{"formula": "ordered Si0.25Ge0.75", "sg": "R3m", "xc": "PBE", "density [g/cm^3]": 4.443, "mean distance to the closest neighbouring atom [Å]": 2.446, "lattice parameter a [Å]": 4.021, "c [Å]": 19.70, "mean distance between the silicon site and the 4 closest atoms [Å]": 2.446}
{"formula": "tetragonal perovskite barium metatitanate", "case": "(110) biaxial strain, ε = -0.8%", "expt.": "unstrained BaTiO3 (P4mm): smallest direct gap = 3.05 eV (298 K, optical absorption)", "xc": "PBEsol0", "calculated smallest valence-to-conduction band gap at the same k-point [eV]": 4.221}
{"formula": "GaAlAsSb", "sg": "R3m", "case": "at 3 GPa", "xc": "PBE0@PBE", "calculated smallest valence-to-conduction band gap at the same k-point [eV]": 1.700}
{"formula": "TiCu2Cs2Se4", "sg": "P42/mcm", "case": "(001) biaxial strain, ε = -2%", "xc": "LDA", "calculated band-gap energy [eV]": 1.3}
{"formula": "ordered GaSe0.75S0.25", "sg": "P3m1", "xc": "r2SCAN+D3(BJ)", "ΔHf [eV/atom]": -0.7}
{"formula": "HgTe", "sg": "P63/mmc", "xc": "PBE", "average vF [10⁵ m/s]": 3.676}
{"formula": "Ti2Cd2P3Cl3", "sg": "C2/m", "case": "at 4.5 GPa", "xc": "PBE+D3(BJ)", "d_max from P to its first coordination shell [Å]": 2.632, "volume strain εV [%]": -8.953}
{"formula": "Ti4CN", "sg": "I-4m2", "case": "-2% uniaxial strain along [100]", "xc": "PBEsol", "c [Å]": 8.850, "density [g/cm^3]": 4.787, "mean distance to the closest neighbouring atom [Å]": 2.051, "shortest bond length from Ti to its first coordination sphere [Å]": 2.044, "d_max from Ti to its first coordination shell [Å]": 2.096, "strain averaged over the two transverse directions [%]": 0.428}
{"formula": "Cd2HgSeTe2", "sg": "P3m1", "xc": "Stillinger-Weber (force field)", "GH [GPa]": 20.43, "Young's modulus (Voigt–Reuss–Hill average) [GPa]": 53.37, "elastic stiffness constant C11 [GPa]": 75.29, "elastic stiffness constant C12 [GPa]": 32.15, "elastic stiffness constant C13 [GPa]": 29.75, "elastic stiffness constant C33 [GPa]": 78.92}
{"formula": "Zr5CN4", "sg": "R-3m", "xc": "PBEsol", "DOS near EF (about ±0.2 eV) [states/eV per atom]": 0.336}
{"formula": "NaCl-type yttrium monobismuthide", "xc": "RPBE", "remark": "without LO-TO splitting", "maximum zone-center phonon frequency (no LO-TO splitting) [1/cm]": 132}
{"formula": "AlGaInN3", "sg": "Cc", "xc": "vdW-DF2", "calculated smallest valence-to-conduction band gap at the same k-point [eV]": 1.326}
{"formula": "MoW2TaS8", "sg": "P-6m2", "xc": "SevenNet-0 (machine-learned potential)", "remark": "doubtful: it includes the strain energy of another functional's geometry", "ΔHf [eV/atom]": -0.9}
{"formula": "copper aluminum dioxide", "sg": "Cmc21", "case": "at 2.5 GPa", "expt.": "CuAlO2 (R-3m) at ambient pressure: volume = 10.04 Å³/atom (diffraction)", "xc": "revTPSS", "mean atomic volume [Å³/atom]": 11}
{"formula": "MgCs2H2F2", "sg": "I4/mmm", "xc": "PBEsol", "lattice parameter a [Å]": 4.208, "c [Å]": 14.62, "density [g/cm^3]": 4.234, "mean distance to the closest neighbouring atom [Å]": 2.290, "shortest bond length from Mg to its first coordination sphere [Å]": 1.952, "d_max from Mg to its first coordination shell [Å]": 2.104}
{"formula": "K4ZnP2", "sg": "R-3m", "expt.": "a = 5.664 Å (single crystal, single-crystal X-ray diffraction)", "xc": "PBEsol", "density [g/cm^3]": 2.021, "mean distance to the closest neighbouring atom [Å]": 2.811, "lattice parameter a [Å]": 5.580, "c [Å]": 25.94, "mean distance between the zinc site and the 2 closest atoms [Å]": 2.197}
{"formula": "Zn2SSe", "sg": "P3m1", "case": "P3m1 order with 12% unlike pairs", "xc": "PBE", "remark": "doubtful: it includes the strain energy of another functional's geometry", "ΔHf [eV/atom]": -0.7}
{"formula": "Na2CoNiO4", "sg": "P-3m1", "xc": "SevenNet-0 (machine-learned potential)", "lowest zone-centre optic mode frequency (negative when imaginary) [1/cm]": -54.76}
{"formula": "indium(II) telluride", "sg": "P63/mmc", "expt.": "InTe (Fm-3m): volume = 29.22 Å³/atom (diffraction)", "xc": "PBE+D3(BJ)", "mean atomic volume [Å³/atom]": 35}
{"formula": "Mo2Se2STe", "case": "sheet", "xc": "PBE", "calculated smallest valence-to-conduction band gap at the same k-point [eV]": 1.415}
{"formula": "K2NiF4-type calcium orthosilicate", "sg": "I4/mmm", "case": "(110) biaxial strain, ε = +2%", "xc": "HSE06@PBE", "calculated band-gap energy [eV]": 6.3}
{"formula": "Ga2InSbAs2", "sg": "P3m1", "xc": "PET-OMAD-S (machine-learned potential)", "ΔHf [eV/atom]": -0.2}
{"formula": "Ga2AlAs3", "sg": "Imm2", "xc": "PBEsol+D3(BJ)", "mean atomic volume [Å³/atom]": 22}
{"formula": "yttrium sesquioxide", "sg": "P21/m", "case": "(010) biaxial strain, ε = -0.75%", "xc": "GLLB-SC", "electron band mass [m₀]": 0.95}
{"formula": "Ni2Fe2O", "sg": "Cmmm", "case": "+1.5% uniaxial strain parallel to [001]", "xc": "PBEsol", "net magnetic moment μ [μ_B/atom]": 1.5}
{"formula": "WVZrC2", "sg": "R3m", "case": "(0001) biaxial strain, ε = +2.4%", "xc": "PET-OMat-S (machine-learned potential)", "mean atomic volume [Å³/atom]": 13}
{"formula": "AlGa2PAs2", "sg": "Pm", "case": "(001) biaxial strain, ε = +1%", "xc": "HSE06@PBE", "calculated smallest valence-to-conduction band gap at the same k-point [eV]": 1.886}
{"formula": "BiCdBaF", "sg": "P4/nmm", "xc": "r2SCAN", "electron band mass [m₀]": 0.18}
{"formula": "ordered W0.875Mo0.125", "sg": "P-4m2", "case": "+1.6% uniaxial strain parallel to [001]", "xc": "PBEsol", "DOS near EF (about ±0.2 eV) [states/eV per atom]": 0.331}
{"formula": "Cu2AgAl2", "sg": "R-3m", "xc": "LDA", "DOS near EF (about ±0.2 eV) [states/eV per atom]": 0.282}
{"formula": "Sn2SrPbO6", "sg": "P4/mmm", "xc": "PBE", "electron band mass [m₀]": 0.21}
{"formula": "Zn2BaPAs", "sg": "P3m1", "case": "in the unit cell of SrZn2PAs", "xc": "r2SCAN", "calculated smallest valence-to-conduction band gap at the same k-point [eV]": 0.932}